9R-zinc sulfide (R3m) / GGA-PBEsol / enthalpy of formation -0.81 eV per atom [measured: ZnS (sphalerite, F-43m): formation enthalpy = -205.98 kJ/mol (298.15 K)]
MnCdV2O7 (C2) / r2SCAN meta-GGA / enthalpy of formation -2.30 eV per atom
rutile vanadium dioxide / GGA-PBE / enthalpy of formation -2.37 eV per atom [measured: formation enthalpy = -713 kJ/mol, or -2.46 eV/atom (tetragonal)]
InGaSbAs (Pm) / TPSS (remark: doubtful: it includes the strain energy of another functional's geometry) / enthalpy of formation -0.14 eV per atom
Cs$_2$TiBrI$_5$ (I4mm) / DFT-LDA / enthalpy of formation -1.56 eV per atom
MnSbSe2I (C2/m) / GGA-PBE (remark: doubtful: it includes the strain energy of another functional's geometry) / enthalpy of formation -0.36 eV per atom
Cs$_2$AgBiI$_5$Br (I4mm) / GGA-PBE (remark: doubtful: it includes the strain energy of another functional's geometry) / enthalpy of formation -1.02 eV per atom
TaNb$_3$As$_2$P$_2$ (Pmm2) / r²SCAN+rVV10 (remark: doubtful: it includes the strain energy of another functional's geometry) / enthalpy of formation -0.91 eV per atom
GeC$_5$Si$_2$ (Cm) / r2SCAN meta-GGA / enthalpy of formation 0.22 eV per atom
rock-salt magnesium selenide (Fm$\bar{3}$m) / rSCAN / enthalpy of formation -1.46 eV per atom [measured: formation enthalpy = -272 kJ/mol (NaCl type (B1), 298 K)]
ZnGeN$_2$ (zinc germanium nitride) (P2$_1$/c) / DFT-LDA (remark: doubtful: it includes the strain energy of another functional's geometry) / enthalpy of formation -0.57 eV per atom
α-HAlO$_2$ / PBE+D3 (remark: doubtful: it includes the strain energy of another functional's geometry) / enthalpy of formation -2.33 eV per atom [measured: formation enthalpy = -2000 kJ/mol for Al2O3(H2O), or -2.591 eV/atom (diaspore, 298 K)]
Bi2InSbTe6 (Pm), sheet, 1 layer / DFT-LDA (remark: doubtful: it includes the strain energy of another functional's geometry) / enthalpy of formation -0.12 eV per atom
NbMoWS$_6$ (P1) / optB86b-vdW (remark: doubtful: it includes the strain energy of another functional's geometry) / enthalpy of formation -1.09 eV per atom
Ta$_2$Nb$_3$CN$_4$ (I4/mmm) / r2SCAN meta-GGA (remark: doubtful: it includes the strain energy of another functional's geometry) / enthalpy of formation -1.00 eV per atom
In$_2$GaAlP$_4$ (Cm) / BLYP (remark: doubtful: it includes the strain energy of another functional's geometry) / enthalpy of formation -0.44 eV per atom
Hg$_2$Zn$_3$SeTe$_4$ (Imm2) / PBE+D3 (remark: doubtful: it includes the strain energy of another functional's geometry) / enthalpy of formation -0.21 eV per atom
Ba4SrAl9 (R3m) / GGA-PBE / enthalpy of formation -0.24 eV per atom
rock-salt LaSb (Fm-3m) / GGA-PBE / enthalpy of formation -1.28 eV per atom [measured: formation enthalpy = -261.1 kJ/mol (300 K, direct-reaction isoperibol calorimetry)]
ScInGaN3 (P3m1) / DFT-LDA (remark: doubtful: it includes the strain energy of another functional's geometry) / enthalpy of formation -0.86 eV per atom
Sb2SSeTe (R3m), 2D slab, layer number N = 1 / PBE+D2 (remark: doubtful: it includes the strain energy of another functional's geometry) / enthalpy of formation -0.16 eV per atom
AlBN$_2$ (P3m1) / rVV10 (remark: doubtful: it includes the strain energy of another functional's geometry) / enthalpy of formation -1.02 eV per atom
WMoS$_2$Te$_2$ (Pm), freestanding sheet, 1 layer / optB88-vdW (remark: doubtful: it includes the strain energy of another functional's geometry) / enthalpy of formation -0.48 eV per atom
Cs$_2$GeI$_6$ (Fm$\bar{3}$m) / GGA-PBEsol / enthalpy of formation -1.03 eV per atom